Simulation summary

## Ag2KCs3Sb2 (space group Pm)
DFT (PBEsol) results
remark: doubtful
ε_∞ (isotropic average): 7.276
zero-frequency electronic refractive index (directional average): 2.697

## AlScIn2O6 (space group C2/m)
DFT (PBEsol) results
ε_∞ (isotropic average): 4.955
zero-frequency electronic refractive index (directional average): 2.226

## TiHfO4 (space group P-421m), +1% biaxial strain in the (001) plane
DFT (PBEsol) results
ε_∞ (isotropic average): 6.115
zero-frequency electronic refractive index (directional average): 2.473
birefringence n_∥ − n_⊥ relative to the optic axis: 0.154
measured: TiHfO4 (orthorhombic, Pbcn): refractive index 2.08 (film, at 550 nm, as deposited, XPS Hf:Ti 0.48:0.52)

## Zn4CdS2Se3 (space group Imm2)
DFT (PBEsol) results
remark: doubtful
ε_∞ (isotropic average): 7.007
zero-frequency electronic refractive index (directional average): 2.647

## MgNaSb (space group P4/nmm), +1% uniaxial strain along [110]
DFT (PBEsol) results
remark: doubtful
ε_∞ (isotropic average): 9.446
zero-frequency electronic refractive index (directional average): 3.073

## C5H8BrIN2OTe (space group P-1)
HLE16 results
ε_∞ (isotropic average): 3.314
zero-frequency electronic refractive index (directional average): 1.821

## Mg2AgAlSe4 (space group I-42m)
EV93 results
ε_∞ (isotropic average): 5.100
zero-frequency electronic refractive index (directional average): 2.258

## CuBGe4N4 (space group P-43m)
DFT (PBEsol) results
ε_∞ (isotropic average): 8.752
zero-frequency electronic refractive index (directional average): 2.958
birefringence n_∥ − n_⊥ relative to the optic axis: 0.000

## Cd2Pb2SSe3 (space group P3m1)
DFT (PBEsol) results
ε_∞ (isotropic average): 8.121
zero-frequency electronic refractive index (directional average): 2.850

## alpha-Li3N, +2% biaxial strain in the (0001) plane
DFT (PBEsol) results
remark: doubtful
ε_∞ (isotropic average): 5.951
zero-frequency electronic refractive index (directional average): 2.439
measured: unstrained Li3N (P6/mmm): refractive index 2.12 (at 589 nm, only one index listed)

## CdPb2O3 (space group I4/mmm)
DFT (PBEsol) results
remark: doubtful
ε_∞ (isotropic average): 9.755
zero-frequency electronic refractive index (directional average): 3.123

## GaAlAg2S4 (space group I-42m)
DFT (PBEsol) results
remark: doubtful
ε_∞ (isotropic average): 6.748
zero-frequency electronic refractive index (directional average): 2.598

## YNaKCsCl6 (space group F-43m)
DFT (PBEsol) results
ε_∞ (isotropic average): 2.759
zero-frequency electronic refractive index (directional average): 1.661
birefringence n_∥ − n_⊥ relative to the optic axis: 0.000

## H4PbAsCl3 (space group R3)
DFT (PBEsol) results
remark: doubtful
ε_∞ (isotropic average): 4.468
zero-frequency electronic refractive index (directional average): 2.114

## beta-Si3N4, -2.4% uniaxial strain along [0001]
PBEsol+D3(BJ) results
ε_∞ (isotropic average): 4.296
zero-frequency electronic refractive index (directional average): 2.073
birefringence n_∥ − n_⊥ relative to the optic axis: 0.000
measured: unstrained Si3N4 (P63/m): electronic permittivity 4; unstrained Si3N4 (β, P63/m): refractive index 2.05 (at 589 nm, least principal value)

## SiO2 (space group P21/c), -3% biaxial strain in the (001) plane
GAM results
ε_∞ (isotropic average): 2.149
zero-frequency electronic refractive index (directional average): 1.466
measured: unstrained SiO2 (amorphous): electronic permittivity 2.25; unstrained SiO2 (quartz, P3121): refractive index 1.544 (optical frequencies)